Computed values

According to r2SCAN+D3(BJ), Rb2NbSeCl5 [No. 107] (under 4 GPa pressure) has a lowest optical phonon at the zone centre (negative if imaginary) of 46.74 cm⁻¹, a mean electronic relative permittivity of 4.178 and a long-wavelength refractive index (mean over directions) of 2.044. At the r2SCAN level, SbGa3Se4Te2 [Cm] shows a lowest optical phonon at the zone centre (negative if imaginary) of 32.08 cm⁻¹. At the BEEF-vdW level, Ti3Se2S4 [No. 12] (under 4 GPa pressure) shows a density of states within about 0.2 eV of the Fermi level of 0.230 states/eV per atom. At the r2SCAN+SOC level, CaIrAl4Si2 [No. 123] shows a formation energy of -0.60 eV per atom. At the r2SCAN level, TaZnSi2 [No. 123] (fixed TaZnAl2 cell) shows a density of states within about 0.2 eV of the Fermi level of 0.583 states/eV per atom, a Drude plasma energy (mean over directions) of 7.434 eV, a Drude plasma energy (in the basal plane) of 7.223 eV, a Drude plasma energy (along c) of 7.839 eV, a resistivity times mean free path, ρλ (mean over directions) of 7.127 10⁻¹⁶ Ω m² and a resistivity times mean free path, ρλ (in the basal plane) of 7.516 10⁻¹⁶ Ω m². At the r2SCAN level, LaInS2 [No. 166] shows a bulk modulus of 42 GPa. Measurements on unstrained LiNbO3 (R3c) find a band gap of 4.0 eV (approximate). According to r2SCAN, ferroelectric lithium niobate [No. 161] (applied [0001]–[1-100] shear of +1.2%) has a theoretical band gap of 4.00 eV. In experiments on SrIn2S4 (Fddd), the volume is 25.66 Å³/atom (diffraction). According to rev-vdW-DF2, SrIn2S4 (strontium indium sulfide) [No. 97] has a volume of 26.0 Å³ per atom. According to HSE06, LaTeSe2O [No. 129] has a volume of 23.7 Å³ per atom. According to LDA, CaCdZnS3 [No. 8] has a mean electron effective mass of 0.22 electron masses. At the PBEsol level, PtAl7 [No. 2] shows a lowest optical phonon at the zone centre (negative if imaginary) of 71.05 cm⁻¹, an electron-phonon coupling constant λ of 0.489 and an electrons' mean free path at 300 K of 9.060 nm. At the rVV10 level, MoSSe [P21/m] shows a density of states within about 0.2 eV of the Fermi level of 0.290 states/eV per atom. According to HSE06, Ti2CoAl3 [No. 166] (under 2 GPa pressure) (remark: without LO-TO splitting) has a highest zone-center phonon frequency of 556 cm⁻¹. At the PBEsol level, Ca2MgAsSb [No. 36] shows a formation energy of -0.99 eV per atom. According to revTPSS, AgInTe2 (silver indium telluride) [No. 160] has a density of states within about 0.2 eV of the Fermi level of 0.158 states/eV per atom, a mean Fermi velocity of 3.433 10⁵ m/s and an energy relative to the I-42d structure of 53.06 meV/atom. According to rSCAN, TiNiGe [P4/nmm] has a volume of 13.9 Å³ per atom. According to r2SCAN, Zr5Mo2 [I4/mmm] has a lowest optical phonon at the zone centre (negative if imaginary) of 13.63 cm⁻¹. According to r2SCAN+rVV10, InPbTe [No. 166] (fixed InGeTe cell) has a mean distance to the nearest neighbour of 2.746 Å and a mean distance from the Pb site to its 4 nearest neighbours of 2.777 Å. At the r2SCAN level, In2LuAlSe6 [No. 146] shows a hole mass (harmonic mean over directions) of 0.781 m_e and a highest zone-centre vibration of the computed cell of 259.5 cm⁻¹. According to PET-MAD-S 1.6 (machine-learned potential), Ta3In [No. 123] (+1.2% equibiaxial strain in (100)) has a lowest optical phonon at the zone centre (negative if imaginary) of 105.4 cm⁻¹. At the RS-DDH level, RbNaMgSe2 [No. 119] shows a theoretical band gap of 3.48 eV. At the HSE06 level, Ga3AlP2Sb2 [No. 25] shows a lowest optical phonon at the zone centre (negative if imaginary) of 56.91 cm⁻¹. At the SevenNet-0 (machine-learned potential) level, KLi2AsS4 [No. 121] shows a formation energy of -0.85 eV per atom. According to HSE06, Eu3Mg2Cu2P4 [No. 164] has a volume of 21.3 Å³ per atom. According to PBEsol, In6P2As3Sb [No. 25] (remark: without LO-TO splitting) has a highest zone-center phonon frequency of 316 cm⁻¹. According to PBEsol, MoZr2C3 [P3m1] has an elastic constant C33 of 275.0 GPa, an elastic constant C44 of 27.80 GPa, a Poisson's ratio (Hill average) of 0.398, a longitudinal speed of sound in a polycrystal of 6.296 km/s, a transverse speed of sound in a polycrystal of 2.596 km/s and an elastic Debye temperature of 356.6 K. At the r2SCAN+rVV10 level, Zr2AgIn [No. 123] shows a volume of 20.6 Å³ per atom. According to RS-DDH, Na2Li2CaP2 [No. 166] has a theoretical band gap of 2.08 eV. According to MS1, Ta3NbRh4 [No. 139] has a volume of 15.4 Å³ per atom. At the r2SCAN+D3(BJ) level, AuF2 [Cmce] (-2% uniaxial strain along [001]) shows a density of states within about 0.2 eV of the Fermi level of 0.454 states/eV per atom, an energy relative to the unstrained cell of 0.401 meV/atom and a uniaxial stress, positive in tension of -0.408 GPa. Experiment gives GeS2 (phase not stated) a band gap of 3.4 eV. According to r2SCAN+SOC, GeS2 [I4/mcm] has a theoretical band gap of 0.00 eV. According to rev-vdW-DF2, CaCo2SiP [No. 42] has a volume of 14.2 Å³ per atom.